Relaxed structures from a DFT study of C on Hf's site in HfSiO4 (I41/amd)

They can include metastable forms and reference structures, such as a clean host or a free molecule. Learned potentials proposed many of the starting structures, and made any amorphous part.

A periodic cell (CHf15O64Si16, charge -2), relaxed in r2SCAN with forces of up to 0.63 eV/Å left:
96
Lattice="6.5812 -6.5812 5.9708 6.5812 6.5812 5.9708 -6.5812 -6.5812 5.9708" pbc="T T T"
O -1.219 -1.561 2.649
O 1.219 -1.56 2.65
Si -0.001 -1.612 3.724
Hf 3.336 1.658 3.74
O 3.267 -2.858 4.126
O 3.308 -0.425 4.141
O -0.001 -2.851 4.773
O -0.002 -0.386 4.783
Hf 0 -4.93 5.227
Si 3.273 -1.648 5.234
O -4.538 -4.896 5.648
O -2.089 -4.929 5.643
O 2.09 -4.929 5.642
O 4.538 -4.897 5.647
O 4.494 1.661 5.628
O 2.068 1.642 5.656
O 1.992 -1.625 6.242
O 4.389 -1.7 6.367
Si -3.308 -4.93 6.717
Si 3.308 -4.929 6.717
Hf 0 -1.659 6.721
Si 3.297 1.645 6.719
Hf 6.582 4.937 6.706
O 0 -6.154 7.147
O 6.581 -6.024 7.081
O 0 -3.736 7.103
C 6.6 -2.301 7.131
O 6.581 0.563 7.097
O 6.58 2.993 7.239
O 6.593 -3.544 7.287
O -3.304 -6.154 7.784
O 3.305 -6.154 7.784
O -3.29 -3.736 7.814
O 3.29 -3.736 7.813
O 3.294 0.444 7.808
O 3.306 2.867 7.792
Hf -3.276 -8.219 8.215
Hf 3.275 -8.219 8.217
Si 0 -4.931 8.217
Hf 3.356 -1.645 8.165
Si 6.581 1.688 8.209
Si 6.584 -4.981 8.285
O -1.217 -8.265 8.605
O 1.217 -8.264 8.605
O -1.223 -1.676 8.618
O 1.222 -1.676 8.616
O 5.278 -1.712 8.825
O 7.874 -1.721 8.813
O -1.237 -4.888 9.252
O 1.238 -4.889 9.252
O 5.352 -4.908 9.292
O 7.812 -4.913 9.296
O 5.369 1.658 9.315
O 7.793 1.659 9.315
Si 0 -8.26 9.731
Hf 3.245 -4.922 9.713
Si 0.001 -1.706 9.695
Si 6.579 -1.641 9.749
Hf 3.31 1.645 9.697
Hf 9.852 1.646 9.695
O 3.315 -9.44 10.096
O 3.274 -7.007 10.113
O 3.245 -2.876 10.149
O 9.914 -2.874 10.147
O 3.264 -0.401 10.146
O 9.892 -0.403 10.143
O -0.001 -9.603 10.603
O 0 -6.913 10.559
O 0 -2.891 10.808
O 0 -0.459 10.758
O 6.585 -0.415 10.826
O 6.582 -2.863 10.851
Hf 0.001 -11.54 11.062
Si 3.308 -8.231 11.204
Hf 6.581 -4.921 11.24
Si 3.281 -1.639 11.191
Si 9.88 -1.639 11.192
Hf 0.001 -5.077 11.262
O 2.087 -4.922 11.6
O 4.513 -4.94 11.626
O 4.587 -8.207 12.215
O 2.191 -8.287 12.337
O 2.072 -1.62 12.283
O 4.501 -1.644 12.272
O 8.662 -1.645 12.274
O 11.091 -1.619 12.282
Si 3.284 -4.937 12.689
Hf 6.581 -1.647 12.721
O 6.582 -6.166 13.077
O 6.581 -3.739 13.124
O 3.286 -6.139 13.778
O 3.277 -3.715 13.763
Hf 3.228 -8.227 14.135
Si 6.581 -4.973 14.165
O 5.352 -5.024 15.221
O 7.81 -5.022 15.22

A periodic cell (CHf15O64Si16, charge -2), relaxed in r2SCAN with forces of up to 0.56 eV/Å left:
96
Lattice="6.5812 -6.5812 5.9708 6.5812 6.5812 5.9708 -6.5812 -6.5812 5.9708" pbc="T T T"
O -1.21 -1.662 2.667
O 1.251 -1.664 2.656
Si 0.029 -1.651 3.718
Hf 3.283 1.702 3.697
O 3.35 -2.854 4.136
O 3.283 -0.398 4.097
O 0.082 -2.867 4.795
O 0.074 -0.427 4.785
Si 3.271 -1.609 5.136
Hf 0.001 -4.949 5.195
O -4.492 -4.929 5.601
O -2.07 -4.91 5.623
O 2.067 -4.913 5.623
O 4.487 -4.936 5.604
O 2.062 1.64 5.63
O 4.478 1.662 5.594
O 4.672 -1.492 6.146
O 2.202 -1.638 6.324
C 5.946 -1.42 6.264
Si -3.294 -4.921 6.693
Si 3.29 -4.912 6.695
Hf 0.004 -1.64 6.704
Si 3.286 1.642 6.696
Hf 6.564 4.939 6.694
O 6.54 -3.843 7.049
O 6.465 0.541 7.034
O -0.009 -6.139 7.1
O 0.03 -3.713 7.117
O 6.6 2.924 7.145
O 6.592 -6.246 7.187
O -3.302 -6.152 7.75
O 3.288 -6.13 7.771
O -3.279 -3.725 7.786
O 3.313 -3.687 7.769
O 3.327 0.416 7.767
O 3.287 2.859 7.771
Hf -3.286 -8.216 8.145
Hf 3.29 -8.219 8.193
Si 6.573 -4.954 8.181
Si -0.002 -4.933 8.191
Si 6.561 1.657 8.176
Hf 3.275 -1.635 8.308
O -1.225 -8.207 8.531
O 1.222 -8.172 8.576
O -1.246 -1.634 8.576
O 1.186 -1.633 8.621
O 5.201 -1.646 8.79
O 7.89 -1.637 8.822
O -1.231 -4.913 9.247
O 1.219 -4.957 9.262
O 5.361 -4.956 9.289
O 7.791 -4.919 9.279
O 7.791 1.62 9.257
O 5.358 1.677 9.284
Si -0.012 -8.252 9.638
Hf 3.29 -4.95 9.689
Si -0.059 -1.632 9.685
Si 6.545 -1.648 9.654
Hf 9.886 1.611 9.674
Hf 3.274 1.668 9.688
O 3.294 -9.433 10.068
O 3.318 -7.006 10.072
O 3.19 -2.873 10.131
O 9.913 -2.871 10.131
O 3.205 -0.412 10.131
O 9.91 -0.399 10.135
O -0.05 -9.572 10.512
O -0.156 -6.996 10.658
O -0.035 -2.865 10.755
O 6.544 -2.861 10.784
O -0.032 -0.423 10.777
O 6.54 -0.428 10.779
Hf -0.002 -11.441 11.227
Si 3.336 -8.222 11.174
Hf -0.014 -4.968 11.21
Hf 6.581 -4.921 11.17
Si 3.248 -1.642 11.185
Si 9.87 -1.636 11.17
O 2.071 -4.944 11.585
O 4.498 -4.933 11.594
O 4.639 -8.235 12.146
O 4.482 -1.645 12.228
O 8.648 -1.639 12.244
O 2.208 -8.209 12.283
O 2.055 -1.644 12.274
O 11.067 -1.642 12.282
Hf 6.573 -1.64 12.637
Si 3.277 -4.934 12.67
O 6.595 -6.147 13.06
O 6.578 -3.716 13.094
O 3.274 -3.706 13.736
O 3.296 -6.133 13.756
Hf 3.148 -8.215 14.092
Si 6.58 -4.946 14.165
O 5.338 -4.997 15.199
O 7.824 -4.986 15.198

A periodic cell (CHf15O64Si16, charge -2), relaxed in r2SCAN with forces of up to 0.67 eV/Å left:
96
Lattice="6.5812 -6.5812 5.9708 6.5812 6.5812 5.9708 -6.5812 -6.5812 5.9708" pbc="T T T"
O -1.259 -1.651 2.685
O 1.207 -1.651 2.694
Si -0.032 -1.651 3.742
Hf 3.292 1.62 3.74
O 3.278 -2.862 4.123
O 3.278 -0.438 4.122
O -0.083 -2.869 4.817
O -0.083 -0.433 4.817
Hf -0.007 -4.955 5.223
Si 3.249 -1.65 5.228
O -4.49 -4.944 5.625
O 2.071 -4.929 5.646
O 4.493 -4.937 5.63
O 2.071 1.627 5.646
O 4.493 1.636 5.63
O -2.072 -4.927 5.653
O 1.945 -1.65 6.199
O 4.374 -1.65 6.34
Si -3.296 -4.925 6.721
Si 3.293 -4.935 6.719
Hf 0.002 -1.65 6.733
Si 3.292 1.633 6.719
Hf 6.597 4.931 6.718
O 0 -6.152 7.136
O 6.641 -3.841 7.072
O -0.025 -3.722 7.126
O 6.639 0.54 7.071
O 6.563 -6.238 7.194
O 6.562 2.938 7.194
O 3.296 -6.164 7.783
O -3.296 -6.143 7.795
O -3.328 -3.695 7.789
O 3.277 -3.739 7.81
O 3.277 0.437 7.809
O 3.296 2.862 7.783
Hf 3.432 -1.651 8.148
Hf -3.295 -8.232 8.212
Hf 3.277 -8.232 8.17
Si 6.587 -4.959 8.204
Si -0.005 -4.932 8.216
Si 6.586 1.657 8.204
O -1.23 -8.233 8.588
O 1.219 -8.232 8.555
O 1.246 -1.651 8.601
O -1.187 -1.651 8.651
O 5.27 -1.651 8.847
O 7.958 -1.651 8.809
O 7.795 -4.965 9.313
O -1.241 -4.919 9.265
O 1.231 -4.896 9.259
O 5.363 -4.926 9.296
O 5.363 1.624 9.296
O 7.795 1.663 9.312
Si 0 -8.232 9.66
Hf 3.279 -4.894 9.699
Si 0.06 -1.651 9.713
Si 6.614 -1.651 9.679
Hf 3.278 1.592 9.698
Hf 9.874 1.66 9.711
O 3.262 -9.463 10.116
O 3.262 -7.001 10.116
O 3.247 -2.888 10.157
O 9.96 -2.88 10.157
O 3.247 -0.414 10.157
O 9.96 -0.421 10.158
O 0.08 -9.529 10.591
O 0.078 -6.932 10.588
O 0.03 -2.872 10.792
O 6.618 -2.868 10.805
O 0.029 -0.429 10.792
O 6.618 -0.434 10.805
Si 3.338 -8.232 11.123
Hf 0.001 -11.459 11.244
Hf 0.002 -5.005 11.245
Hf 6.574 -4.928 11.194
Si 3.287 -1.651 11.193
Si 9.91 -1.651 11.213
O 4.51 -4.956 11.624
O 2.091 -4.939 11.596
O 1.906 -8.234 12.137
C 0.66 -8.234 12.283
O 4.384 -8.232 12.324
O 2.091 -1.651 12.305
O 8.676 -1.651 12.254
O 11.102 -1.651 12.302
O 4.51 -1.65 12.264
Si 3.285 -4.958 12.692
Hf 6.582 -1.651 12.661
O 6.556 -6.161 13.097
O 6.582 -3.731 13.106
O 3.253 -6.188 13.76
O 3.284 -3.74 13.766
Si 6.576 -4.95 14.187
Hf 3.313 -8.232 14.313
O 5.341 -4.962 15.236
O 7.812 -4.986 15.23

A periodic cell (CHf41O168Si42), relaxed in r2SCAN with forces of up to 0.12 eV/Å left:
252
Lattice="-13.1625 0 5.9708 -6.5812 -13.1625 0 3.2906 3.2906 14.927" pbc="T T T"
O -4.765 -8.564 0.259
Si -3.295 -4.946 0.766
O -6.311 -10.061 1.038
O -6.557 -12.596 1.11
O -9.837 -12.736 1.81
O -3.342 -6.177 1.835
O -3.275 -3.724 1.843
Si -6.51 -11.442 2.232
Si -6.581 -4.917 2.241
Hf -3.298 -1.638 2.249
O -1.201 -1.618 2.639
O -5.354 -1.609 2.673
O -7.894 -8.257 2.865
O -5.225 -8.241 2.853
O -7.767 -11.353 3.216
O -11.949 -11.524 3.332
O -7.797 -4.928 3.345
O -5.37 -4.909 3.352
Hf -9.878 -11.485 3.712
Si -6.566 -8.207 3.726
Hf -9.87 -4.962 3.736
Si -6.58 -1.636 3.74
Hf -3.312 -4.922 3.752
O -3.28 -2.845 4.149
O -3.268 -0.412 4.141
O -9.939 -9.471 4.182
O -9.927 -6.988 4.187
O -3.207 -6.996 4.202
O -9.876 -2.87 4.151
O -13.205 -9.454 4.829
O -13.202 -7.046 4.834
O -6.581 -2.847 4.825
O -6.585 -0.423 4.827
O -0.004 -0.376 4.786
O -6.547 -9.424 4.858
O -6.563 -6.998 4.851
Hf -13.151 -11.529 5.238
Hf -6.568 -11.462 5.245
Si -9.897 -8.23 5.221
Hf -13.171 -4.983 5.223
Hf -6.591 -4.94 5.227
Si -9.878 -1.663 5.233
Si -3.281 -1.625 5.228
O -17.692 -11.501 5.635
O -15.25 -11.526 5.629
O -11.088 -11.53 5.645
O -8.642 -11.513 5.608
O -11.109 -4.936 5.659
O -8.662 -4.932 5.656
O -4.504 -4.923 5.651
O -2.07 -4.908 5.654
O -11.116 -8.233 6.319
O -8.677 -8.227 6.308
O -4.488 -8.225 6.323
O -11.104 -1.65 6.307
O -8.664 -1.649 6.314
O -4.499 -1.634 6.307
O -2.066 -1.635 6.31
O -15.424 -8.226 6.36
Si -16.453 -11.523 6.721
Si -9.854 -11.519 6.704
Hf -13.173 -8.24 6.724
Hf -6.587 -8.21 6.702
Si -9.882 -4.939 6.724
Si -3.289 -4.924 6.727
Hf -6.575 -1.653 6.718
Hf -13.159 -1.71 6.757
O -13.175 -10.304 7.136
O -6.579 -10.3 7.142
O -13.181 -6.17 7.14
O -13.171 -3.731 7.15
O -6.581 0.427 7.137
O 0.003 0.439 7.132
O -6.576 -6.148 7.156
O -6.575 -3.715 7.15
O -16.463 -10.3 7.801
O -9.856 -10.308 7.789
O -9.88 -6.153 7.807
O -3.29 -6.145 7.804
O -9.884 -3.72 7.805
O -3.295 -3.715 7.818
O -9.873 0.424 7.794
O -3.267 0.429 7.787
Si -13.153 -11.522 8.216
Hf -9.87 -8.233 8.201
Hf -3.288 -8.237 8.203
Si -13.177 -4.956 8.223
Si -6.579 -4.931 8.23
Hf -9.859 -1.652 8.218
Hf -3.287 -1.638 8.223
Si 0.004 1.646 8.22
Hf -16.466 -8.224 8.35
O -14.362 -8.234 8.623
O -11.944 -8.236 8.623
O -7.801 -8.23 8.621
O -5.358 -8.231 8.628
O -1.216 -1.652 8.634
O -11.953 -1.617 8.614
O -7.794 -1.648 8.627
O -5.361 -1.646 8.625
O -14.368 -11.521 9.293
O -11.935 -11.517 9.29
O -18.48 -11.44 9.261
O -14.391 -4.942 9.299
O -11.956 -4.942 9.291
O -7.801 -4.932 9.303
O -5.363 -4.934 9.319
O -1.211 1.643 9.299
O 1.222 1.648 9.295
Hf -16.41 -11.522 9.717
Si -13.152 -8.232 9.712
Si -6.582 -8.231 9.695
Hf -9.878 -4.941 9.707
Hf -3.294 -4.943 9.696
Si -13.161 -1.613 9.71
Si -6.576 -1.648 9.708
Si 0.002 -1.65 9.714
Hf -3.283 1.638 9.701
O -9.871 -9.451 10.113
O -9.876 -7.016 10.116
O -3.286 -7.025 10.099
O -9.881 -2.858 10.114
O -9.868 -0.429 10.113
O -3.294 -0.436 10.098
O -16.356 -9.455 10.172
O -3.295 -2.881 10.161
O -13.157 -9.449 10.79
O -6.579 -9.444 10.783
O -13.16 -7.012 10.787
O -6.584 -7.017 10.781
O -6.575 -2.868 10.781
O -13.162 -2.835 10.779
O -6.591 -0.426 10.777
O 0.017 -0.427 10.784
Si -16.423 -8.225 11.235
Si -9.879 -8.235 11.19
Si -3.287 -8.24 11.16
Hf -13.17 -4.93 11.192
Hf -6.6 -4.935 11.224
Si -9.872 -1.645 11.199
Si -3.293 -1.629 11.217
Hf -6.566 1.635 11.212
Hf 0 1.639 11.196
O -17.657 -11.522 11.603
O -15.225 -11.54 11.617
O -2.062 -5.012 11.596
O -11.101 -4.939 11.597
O -8.673 -4.941 11.611
O -4.494 1.634 11.611
O -2.065 1.641 11.616
O 2.077 1.609 11.606
O -4.501 -5.054 11.671
O -2.045 -1.567 12.245
O -15.218 -8.226 12.318
O -11.088 -8.237 12.274
O -8.659 -8.231 12.268
O -4.491 -8.234 12.27
O -8.658 -1.652 12.276
O -11.097 -1.63 12.267
O -4.532 -1.593 12.255
Hf -13.151 -8.233 12.697
Hf -6.614 -8.21 12.669
Si -9.894 -4.943 12.689
Si -3.259 -4.805 12.66
Hf -6.566 -1.652 12.698
Hf -13.16 -1.634 12.696
Hf -0.029 -1.621 12.709
Si -9.864 1.632 12.691
Si -3.282 1.632 12.702
O -13.154 -10.303 13.107
O -6.547 -10.285 13.108
O -13.164 -6.154 13.098
O -6.616 -6.16 13.088
O -13.161 -3.714 13.095
O -6.582 -3.734 13.086
O -6.585 0.432 13.102
O 0.022 0.446 13.104
O -3.227 -3.571 13.591
O -16.449 -10.313 13.766
O -9.863 -10.29 13.758
O -9.907 -6.168 13.755
O -9.921 -3.719 13.753
O -9.877 0.419 13.774
O -3.284 0.441 13.801
O -3.099 -6.123 13.88
Hf -3.313 -8.458 14.058
Hf -9.87 -8.228 14.184
Si -13.164 -4.933 14.169
Si -6.604 -4.943 14.198
Hf -9.876 -1.664 14.182
Si -6.578 1.642 14.185
Si 0.017 1.659 14.187
Hf -3.298 -1.679 14.277
O -14.376 -8.239 14.609
O -11.942 -8.239 14.596
O -7.767 -8.234 14.573
O -5.309 -8.192 14.604
O -7.817 -1.657 14.604
O -11.954 -1.646 14.594
O -5.395 -1.622 14.588
O -1.192 -1.595 14.59
C -2.518 -6.006 15.06
O -7.895 -4.92 15.185
O -5.452 -4.991 15.292
O -14.381 -4.936 15.251
O -11.962 -4.942 15.264
O -7.797 1.64 15.263
O -5.368 1.654 15.271
O -1.192 1.66 15.271
O 1.243 1.651 15.26
Si -13.156 -8.243 15.675
Si -6.559 -8.221 15.665
Hf -9.862 -4.939 15.684
Si -6.594 -1.652 15.678
Hf -9.866 1.617 15.661
Hf -3.285 1.653 15.67
O -3.261 -2.75 16.045
O -16.456 -9.468 16.083
O -9.855 -9.434 16.083
O -9.877 -7.016 16.086
O -9.902 -2.87 16.086
O -9.881 -0.442 16.097
O -3.299 -0.328 16.171
O -13.16 -9.454 16.764
O -13.158 -7.027 16.755
O -6.623 -7.028 16.757
O -13.166 -2.869 16.765
O -6.602 -2.849 16.772
O -6.589 -0.429 16.754
Hf -13.156 -4.941 17.125
Hf -6.462 -4.932 17.114
Si -9.863 -8.227 17.166
Si -9.889 -1.666 17.173
Hf -6.567 1.617 17.168
O -11.122 -4.946 17.611
O -8.665 -4.947 17.573
O -8.649 1.604 17.581
O -4.515 1.684 17.602
O -15.25 -8.26 18.24
O -11.083 -8.237 18.246
O -11.106 -1.67 18.257
O -8.676 -1.663 18.257
Hf -13.131 -8.27 18.64
Si -9.869 1.539 18.637
Si -9.869 -4.957 18.653
O -13.197 -6.198 19.062
O -13.282 -3.735 19.11
O -6.607 2.856 19.09
O -9.871 2.766 19.727
O -9.875 0.375 19.756
Si -13.194 -4.984 20.099
O -11.941 -1.674 20.59

A periodic cell (CHf41O168Si42, charge +2), relaxed in r2SCAN:
252
Lattice="-13.1625 0 5.9708 -6.5812 -13.1625 0 3.2906 3.2906 14.927" pbc="T T T"
Si -3.316 -4.959 0.742
O -6.622 -10.402 1.112
O -6.576 -12.838 1.222
O -9.906 -12.716 1.842
O -3.322 -6.163 1.842
O -3.313 -3.736 1.815
Si -6.594 -11.547 2.217
Hf -3.285 -1.658 2.221
Si -6.635 -4.952 2.287
O -7.772 -8.024 2.495
O -5.38 -1.685 2.631
O -5.229 -8.177 2.708
O -1.232 -1.687 2.652
O -7.813 -11.557 3.322
O -11.951 -11.48 3.317
O -7.843 -4.963 3.326
O -5.387 -5.037 3.277
Hf -9.866 -11.561 3.744
Si -6.436 -8.198 3.711
Hf -3.276 -4.946 3.72
Si -6.586 -1.672 3.727
Hf -9.915 -4.91 3.756
O -9.882 -2.868 4.146
O -3.317 -2.881 4.127
O -3.315 -0.449 4.133
O -9.885 -9.433 4.16
O -9.906 -7.028 4.159
O -3.212 -7.01 4.189
O -6.672 -9.435 4.71
O -13.276 -9.437 4.843
O -13.29 -7.023 4.831
O -6.617 -7.004 4.786
O -6.581 -2.896 4.797
O -6.587 -0.448 4.795
O -0.005 -0.445 4.795
Hf -13.188 -11.539 5.221
Hf -6.591 -11.534 5.187
Hf -13.196 -4.927 5.228
Si -3.305 -1.668 5.21
Si -9.871 -1.642 5.222
Si -9.892 -8.228 5.268
Hf -6.588 -4.941 5.262
O -17.658 -11.533 5.621
O -15.243 -11.495 5.644
O -11.105 -11.509 5.631
O -8.674 -11.519 5.625
O -11.107 -4.951 5.639
O -4.511 -4.953 5.612
O -8.672 -4.947 5.639
O -2.068 -4.932 5.628
O -15.668 -8.211 6.338
O -11.137 -8.231 6.302
O -8.676 -8.22 6.326
O -4.53 -8.236 6.282
O -11.082 -1.66 6.302
O -8.649 -1.653 6.297
O -4.519 -1.657 6.291
O -2.084 -1.657 6.279
Si -16.466 -11.5 6.722
Si -9.887 -11.513 6.711
Hf -13.179 -8.237 6.719
Hf -6.592 -8.23 6.729
Si -9.888 -4.942 6.723
Si -3.292 -4.947 6.697
Hf -13.164 -1.656 6.701
Hf -6.587 -1.646 6.722
O -13.186 -10.297 7.13
O -6.594 -10.286 7.094
O -13.19 -6.176 7.126
O -6.578 -6.151 7.128
O -13.175 -3.748 7.11
O -6.575 -3.73 7.133
O -6.586 0.428 7.119
O -0.001 0.442 7.1
O -16.501 -10.29 7.815
O -9.882 -10.293 7.789
O -9.884 -6.161 7.798
O -3.303 -6.158 7.787
O -9.871 -3.727 7.799
O -3.306 -3.728 7.773
O -9.873 0.434 7.794
O -3.305 0.431 7.784
Si -13.174 -11.521 8.206
Si -6.588 -11.505 8.182
Hf -9.866 -8.227 8.24
Hf -3.289 -8.239 8.232
Si -13.165 -4.952 8.201
Si -6.577 -4.94 8.221
Hf -9.88 -1.643 8.202
Hf -3.291 -1.644 8.177
Hf -16.417 -8.235 8.33
O -14.35 -8.237 8.587
O -11.939 -8.233 8.613
O -7.793 -8.198 8.631
O -5.375 -8.216 8.618
O -11.94 -1.691 8.622
O -5.365 -1.657 8.615
O -7.795 -1.647 8.62
O -1.217 -1.612 8.578
O -18.548 -11.533 9.302
O -14.387 -11.526 9.287
O -11.954 -11.512 9.281
O -14.381 -4.945 9.28
O -11.946 -4.95 9.279
O -7.789 -4.942 9.298
O -5.362 -4.94 9.31
O -1.223 1.654 9.264
O 1.209 1.661 9.265
Hf -16.474 -11.533 9.698
Hf -9.877 -11.514 9.685
Si -13.146 -8.232 9.697
Si -6.577 -8.205 9.717
Hf -9.864 -4.935 9.697
Hf -3.279 -4.942 9.665
Si -13.165 -1.665 9.685
Si -6.579 -1.649 9.697
Si -0.003 -1.62 9.656
O -9.864 -9.437 10.118
O -9.858 -7.007 10.121
O -3.331 -7.016 10.135
O -9.849 -2.873 10.116
O -3.251 -2.862 10.071
O -9.873 -0.439 10.107
O -3.319 -0.424 10.098
O -16.389 -9.456 10.159
O -13.168 -9.445 10.777
O -6.608 -9.436 10.775
O -13.164 -7.017 10.768
O -6.559 -6.993 10.816
O -13.16 -2.873 10.772
O -6.582 -2.86 10.79
O -6.56 -0.436 10.785
O 0.007 -0.414 10.752
Si -3.281 -1.655 11.145
Hf -13.172 -11.513 11.184
Si -3.3 -8.261 11.204
Si -16.43 -8.234 11.232
Si -9.854 -8.222 11.203
Hf -13.152 -4.938 11.178
Hf -6.54 -4.925 11.199
Si -9.866 -1.652 11.186
Hf -0.001 1.665 11.171
O -2.059 -5.004 11.494
O -17.675 -11.512 11.597
O -15.234 -11.544 11.609
O -11.055 -4.935 11.599
O -8.598 -4.943 11.636
O -2.078 1.649 11.592
O 2.068 1.645 11.593
O -4.512 1.653 11.603
O -4.472 -4.773 11.661
O -4.54 -8.349 12.239
O -2.07 -1.595 12.236
O -15.233 -8.232 12.318
O -11.075 -8.223 12.275
O -8.642 -8.212 12.288
O -11.079 -1.655 12.266
O -4.468 -1.719 12.277
O -8.648 -1.645 12.271
Si -3.211 -5.095 12.632
Hf 0.022 -1.617 12.625
Hf -6.547 -8.251 12.712
Hf -13.157 -8.234 12.69
Si -9.84 -4.932 12.677
Hf -13.163 -1.635 12.655
Hf -6.595 -1.621 12.675
Si -9.877 1.642 12.678
Si -3.29 1.679 12.666
O -13.158 -10.309 13.098
O -6.609 -10.309 13.093
O -13.142 -6.156 13.066
O -13.146 -3.713 13.068
O -6.536 -3.684 13.143
O -6.561 0.418 13.103
O -0.016 0.425 13.089
O -6.417 -6.129 13.202
O -3.359 -6.36 13.52
O -2.738 -3.845 13.73
O -3.29 0.444 13.749
O -16.457 -10.304 13.755
O -9.867 -10.299 13.776
O -9.841 -6.137 13.777
O -9.833 -3.726 13.773
O -9.873 0.427 13.761
Si -13.158 -4.934 14.127
Hf -3.264 -1.537 14.063
Hf -9.866 -8.223 14.174
Si -6.515 -4.881 14.197
Hf -9.875 -1.633 14.167
Si -6.575 1.64 14.178
Si -0.014 1.639 14.172
Hf -3.298 -8.211 14.254
O -5.393 -8.287 14.595
O -14.37 -8.224 14.6
O -11.936 -8.228 14.582
O -7.812 -8.194 14.615
O -7.782 -1.656 14.59
O -5.334 -1.68 14.595
O -1.261 -1.682 14.598
O -11.94 -1.63 14.562
O -1.772 -4.489 14.677
O -14.375 -4.94 15.194
O -11.94 -4.936 15.21
O -7.655 -4.932 15.33
O -5.068 -4.63 15.296
O -7.79 1.633 15.258
O -5.352 1.618 15.254
O -1.238 1.629 15.25
O 1.194 1.632 15.259
Hf -9.925 -4.941 15.631
Si -13.149 -8.237 15.669
Si -6.588 -8.213 15.685
Si -6.573 -1.661 15.672
Hf -9.878 1.647 15.661
Hf -3.294 1.672 15.689
O -3.289 -0.59 16.028
O -16.45 -9.451 16.053
O -9.877 -9.446 16.096
O -9.872 -6.999 16.085
O -3.627 -3.089 16.137
O -9.868 -2.887 16.082
O -9.861 -0.445 16.072
C -4.365 -4.142 16.252
O -13.129 -9.461 16.737
O -13.138 -7.014 16.735
O -6.549 -6.962 16.748
O -13.176 -2.848 16.68
O -6.554 -2.907 16.751
O -6.584 -0.458 16.762
Hf -13.184 -4.936 17.076
Si -9.871 -1.657 17.15
Si -9.882 -8.218 17.169
Hf -6.597 1.649 17.161
Hf -6.829 -4.971 17.315
O -11.143 -4.965 17.532
O -8.764 -4.944 17.626
O -8.662 1.638 17.572
O -4.502 1.59 17.56
O -15.211 -8.312 18.196
O -11.096 -8.223 18.248
O -8.664 -1.695 18.241
O -11.09 -1.641 18.223
Hf -13.197 -8.225 18.656
Si -10.018 -4.944 18.685
Si -9.881 1.648 18.654
O -13.122 -3.676 18.926
O -13.29 -6.12 19.031
O -6.563 2.851 19.057
O -9.883 0.404 19.71
O -9.876 2.835 19.759
Si -13.381 -4.836 20.008
O -11.983 -1.658 20.545
